First-principles data

When La<sub>4</sub>ScGa<sub>3</sub>O<sub>12</sub> [No. 2] is calculated with PET-OMat-S (machine-learned potential), the volume is 13 A^3/atom.

We ran r2SCAN on W<sub>2</sub>RuCo<sub>3</sub> [No. 166] and found that its volume is 13 A^3/atom.

We ran r2SCAN+D3(BJ) on Bi4Se3Te3 [R3m] and found that its volume is 32 A^3/atom.

We ran r2SCAN on Z-phase NbCrN (+1% uniaxial strain parallel to [110]) and found that its volume is 11 A^3/atom. Experiment gives unstrained NbCrN (P4/nmm) a volume of 11.36 Å³/atom (diffraction).

When Rh<sub>4</sub>InAl<sub>3</sub> [No. 123] is calculated with PBEsol, the volume is 14 A^3/atom.

When Be<sub>2</sub>SnPbAs<sub>4</sub> [No. 82] (P = 1 GPa) is calculated with r2SCAN, the volume is 22 A^3/atom.

We ran r2SCAN on W<sub>6</sub>PtRh [No. 123] (-1% uniaxial strain parallel to [001]) and found that its volume is 16 A^3/atom.

We ran PBEsol on CoPS [P213] and found that its volume is 13 A^3/atom.

We ran HSE06 on ScVSb [No. 139] and found that its volume is 19 A^3/atom.

We ran SevenNet-0 (machine-learned potential) on K<sub>7</sub>In<sub>5</sub>Sb<sub>4</sub>O<sub>16</sub> [No. 3] and found that its volume is 18 A^3/atom.

We ran r2SCAN on La<sub>2</sub>YO<sub>2</sub> [No. 139] and found that its volume is 29 A^3/atom.

When C5H5N3O [P-1] (at 4 GPa) is calculated with r2SCAN+D3(BJ), the volume is 8 A^3/atom. When C5H5N3O (P-1) at ambient pressure is measured, the volume is 9.62 Å³/atom (122 K, diffraction).

We ran PBEsol on La<sub>2</sub>ScSn<sub>2</sub> [No. 71] and found that its volume is 29 A^3/atom.

When 4H-ZnSe [P63mc] (started as P63mc (form 2)) is calculated with Stillinger-Weber (force field), the volume is 23 A^3/atom. In experiments on ZnSe (F-43m), the volume is 22.55 Å³/atom (diffraction).

We ran LDA on Ag<sub>2</sub>PdO<sub>2</sub> [No. 71] (+1% biaxial strain parallel to (010)) and found that its volume is 13 A^3/atom. As measured, unstrained Ag2PdO2 (Immm) has a volume of 13.56 Å³/atom (diffraction).

When ZrPtGa [No. 189] is calculated with PBEsol, the volume is 17 A^3/atom.